formula & space group & case & functional & remark & result & experimental value \\
\hline
MoVTe$_{4}$ & - & two-dimensional crystal & DFT-PBEsol & - & work function 4.94 eV & - \\
Ta2O5 & Pmmn & - & DFT-PBEsol & - & bulk modulus 216 GPa & - \\
rhombohedral LaLuCO & R3m & - & DFT-PBEsol & - & lattice constant a 3.551 Å; lattice constant c 17.59 Å; density 8.865 g/cm³; mean distance to the nearest neighbour 2.458 Å & - \\
InB$_{2}$N$_{3}$ & - & two-dimensional crystal, uniaxially strained in-plane by +1.5%, normal to a shortest lattice vector & LAK & - & theoretical band gap 3.52 eV & - \\
hexagonal Mg$_{2}$Ti$_{3}$O$_{8}$ & P6$_{3}$mc & ε_[0001] = +1.5%, uniaxial & rigid-ion Morse (force field) & - & volume 11.3 Å³/atom & - \\
hexagonal InTe & P6$_{3}$/mmc & (0001) in-plane biaxial strain of -2.4% & PBEsol+D3 & - & theoretical band gap 0.31 eV & InTe (P63/mmc): band gap 2.1 eV (film, 1 layer, scanning tunnelling spectroscopy) \\
cubic Na$_{3}$NbSe$_{4}$ & I$\bar{4}$3m & - & DFT-PBE & - & hole mass (harmonic mean over directions) 0.671 m_e; elastic constant C11 35.72 GPa; elastic constant C12 12.02 GPa; elastic constant C44 -0.20 GPa & - \\
Hf$_{3}$ZrSe$_{4}$Te$_{4}$ & - & two-dimensional crystal, strained +1.5% along both in-plane axes & DFT-PBEsol & - & ionization energy 4.87 eV & - \\
hexagonal Cr$_{2}$CN & P$\bar{6}$m2 & (10$\bar{1}$0) in-plane biaxial strain of +2.4% & DFT-PBEsol & - & lattice constant c 10.56 Å; density 6.563 g/cm³; mean distance to the nearest neighbour 2.015 Å; shortest distance from Cr to its first shell of neighbours 1.992 Å; longest distance from Cr to its first shell of neighbours 2.056 Å; strain normal to the (10-10) plane -1.222 % & - \\
2H-SiC & - & - & PBE+D3(BJ) & - & mean electronic relative permittivity 7.075 & electronic permittivity 6.51 (in the basal plane, long-wavelength limit of Cauchy fit to measured indices) \\
Pt2Mo-type VNi$_{2}$ & Immm & - & PET-OMAD-S (machine-learned potential) & - & volume 11.0 Å³/atom & volume 11.57 Å³/atom (diffraction) \\
monoclinic In$_{2}$GeSiO$_{7}$ & Cm & - & HSE06@PBE & - & theoretical smallest direct gap 4.321 eV & - \\
trigonal CdS & P3$_{2}$21 & - & DFT (LDA) & doubtful: the cell is unstable against strain in DFT & elastic constant C11 7.89 GPa; elastic constant C12 -50.45 GPa; elastic constant C13 -21.26 GPa; elastic constant C33 66.45 GPa; elastic constant C44 29.00 GPa & - \\
MgZnO2 & R-3m & +2.4% shear strain between [11-20] and [1-100] & CHGNet 0.3.0 (machine-learned potential) & - & energy relative to the unstrained cell 1.260 meV/atom; shear stress 1.671 GPa & - \\
monoclinic Ge$_{2}$SnN$_{4}$ & Pm & - & PET-OMat-S (machine-learned potential) & - & bulk modulus 106 GPa & - \\
4H-SnS$_{2}$ & - & - & DFT (LDA) & doubtful: it includes the strain energy of another functional's geometry & energy relative to the Fd-3m structure -5.02 meV/atom & - \\
B2 WMo & Pm$\bar{3}$m & - & DFT (LDA) & - & density 15.30 g/cm³; mean distance to the nearest neighbour 2.702 Å; lattice constant a 3.120 Å; shortest distance from W to another atom 2.702 Å & - \\
Cd4S3Se & Pmm2 & -0.8% biaxial strain in the (001) plane & Stillinger-Weber (force field) & without LO-TO splitting & highest zone-center phonon frequency 378 cm-1 & - \\
cubic In$_{4}$SbAs$_{3}$ & P$\bar{4}$3m & (001) biaxial strain, ε$_{∥}$ = +3%, ε$_{⊥}$ = 0 & GFN1-xTB (tight binding) & without LO-TO splitting & highest zone-center phonon frequency 197 cm-1 & - \\
In3PAsSb & Imm2 & - & PBEsol0 & - & theoretical smallest direct gap 0.998 eV & - \\
trigonal GaBP$_{2}$ & P3m1 & uniaxial ε_[0001] = +2%, ε$_{⊥}$ = 0 & revPBE & - & energy relative to the unstrained cell 5.496 meV/atom; uniaxial stress, positive in tension 5.283 GPa & - \\
trigonal InGa$_{2}$N$_{3}$ & P3m1 & ε_[1$\bar{1}$00] = -1.2%, uniaxial & DFT-PBEsol & - & volume 12.6 Å³/atom & - \\
orthorhombic CoCu$_{3}$ & Pmmm & (001) in-plane biaxial strain of +2% & DFT-PBE & - & density of states within about 0.2 eV of the Fermi level 0.913 states/eV per atom; mean Fermi velocity 2.883 10⁵ m/s; spin polarisation near the Fermi level -66.52 %; largest spin moment on one atom 1.615 μB; energy relative to the unstrained cell 8.621 meV/atom; mean in-plane stress, positive in tension 5.305 GPa & - \\
BiSbSTe2 & - & sheet & DFT-r2SCAN & doubtful & electron affinity 4.72 eV & - \\
hexagonal SnSiC$_{2}$ & P6$_{3}$mc & +3% shear deformation between [1$\bar{1}$00] and [0001] & DFT-HSE06 & - & theoretical smallest direct gap 3.075 eV & - \\
layered perovskite K$_{2}$MgF$_{4}$ & - & - & DFT-PBEsol & - & theoretical band gap 6.58 eV & - \\
PbSn3O4 & - & sheet & DFT-HSE06 & - & theoretical band gap 3.33 eV & - \\
orthorhombic Ba$_{3}$HfTi$_{2}$O$_{9}$ & Amm2 & - & TPSS & doubtful & hole mass (harmonic mean over directions) 1.248 m_e & - \\
monoclinic Y$_{3}$AlN$_{4}$ & Cm & - & DFT-r2SCAN & - & mean electron effective mass 0.33 m_e & - \\
monoclinic Ta$_{2}$W$_{3}$VC$_{6}$ & Cm & (010) in-plane biaxial strain of -1% & PET-MAD-S 1.6 (machine-learned potential) & - & energy relative to the unstrained cell 3.966 meV/atom; mean in-plane stress, positive in tension -5.963 GPa & - \\
monoclinic WMoO$_{6}$ & P2$_{1}$ & (001) biaxial strain, ε$_{∥}$ = +2.4%, ε$_{⊥}$ = 0 & PBE0@PBE & - & theoretical smallest direct gap 3.401 eV & - \\
trigonal Ti$_{4}$Mo$_{2}$CN & P$\bar{3}$m1 & at a pressure of 8 GPa & DFT-PBE & - & theoretical band gap 0.00 eV & - \\